At the r2SCAN+rVV10 level, Bi2ZrO5 (P21/c) shows a volume per atom of 14.9 Å³ per atom.

According to r2SCAN+U+rVV10, manganese(III) fluoride (MnF3) (P6/m) has a volume per atom of 15.5 Å³ per atom. In the lab, MnF3 (C2/c) shows a volume of 12.55 Å³/atom (diffraction).

According to DFT (r2SCAN), BaV2Sb2 (C2/m) has a volume per atom of 27.3 Å³ per atom.

According to r2SCAN+rVV10, La2WO5(O2) (P-1) has a volume per atom of 13.2 Å³ per atom.

According to r2SCAN+rVV10, Ag2Zn3SiAs4 (Pmma) has a volume per atom of 20.1 Å³ per atom.

According to hybrid DFT (HSE06), Lu2RuO6 (C2/c) has a volume per atom of 12.2 Å³ per atom.

According to r2SCAN+U, CuCo3O4 (C2) has a volume per atom of 9.7 Å³ per atom.

At the HSE06+D3 level, BaTe2F10 (C2/c) shows a volume per atom of 15.1 Å³ per atom.

According to r2SCAN+rVV10, CuMgNiCoSe4 (I-4) has a volume per atom of 21.5 Å³ per atom.

According to DFT (r2SCAN), ScGaHfO5 (Pnnm) has a volume per atom of 14.6 Å³ per atom.

According to DFT (r2SCAN), W5AuBi (P3m1) has a volume per atom of 18.9 Å³ per atom.

According to DFT (r2SCAN), Fe3Ge (P63/mmc) has a volume per atom of 12.3 Å³ per atom.

According to DFT (r2SCAN), cesium perchlorate (CsClO4) (P4/nbm) has a volume per atom of 19.6 Å³ per atom. In the lab, CsClO4 (F-43m) shows a volume of 21.01 Å³/atom (diffraction).

According to r2SCAN+rVV10, ScSb3Te6 (Pm) has a volume per atom of 32.4 Å³ per atom.

At the DFT (r2SCAN) level, Mn3C2 (Cmcm) shows a volume per atom of 9.2 Å³ per atom.

At the r2SCAN+rVV10 level, LaSi3As5 (P21) shows a volume per atom of 23.1 Å³ per atom.

According to DFT (PBEsol), UTi (Pmma) has a volume per atom of 17.4 Å³ per atom.

According to r2SCAN+rVV10, TaNF2 (P21/c) has a volume per atom of 11.8 Å³ per atom.

At the r2SCAN+rVV10 level, Y2ZrGeTe6 (Cm) shows a volume per atom of 32.6 Å³ per atom.

At the r2SCAN+U level, BaCoInO4 (P21/m) shows a volume per atom of 15.9 Å³ per atom.

According to DFT (r2SCAN), BaMnNb4O8 (P4/m) has a volume per atom of 12.6 Å³ per atom.

At the DFT (r2SCAN) level, YVCo3 (Pmmn) shows a volume per atom of 15.4 Å³ per atom.

According to DFT (r2SCAN), Sc2Sn (I4/mmm) has a volume per atom of 24.0 Å³ per atom.

At the DFT (r2SCAN) level, Ir6In2B (Fm-3m) shows a volume per atom of 14.6 Å³ per atom.

At the DFT (r2SCAN) level, Zr4V3CrAs4 (P21/m) shows a volume per atom of 16.8 Å³ per atom.

At the DFT (r2SCAN) level, Ca6La4Y2O15 (C2/m) shows a volume per atom of 15.3 Å³ per atom.

At the DFT (r2SCAN) level, Y2Mn3Ni (P63/mmc) shows a volume per atom of 18.4 Å³ per atom.

At the DFT (r2SCAN) level, AcNiO2 (P4/mmm) shows a volume per atom of 14.2 Å³ per atom.

At the DFT (r2SCAN) level, Zn2In2NbN5 (R-3m) shows a volume per atom of 12.1 Å³ per atom.

At the DFT (r2SCAN) level, MoO (P-3m1) shows a volume per atom of 12.9 Å³ per atom.

According to DFT (r2SCAN), MgNb2Si (Cm) has a volume per atom of 17.9 Å³ per atom.

According to DFT (r2SCAN), Sc2NbO5 (Cmcm) has a volume per atom of 13.2 Å³ per atom.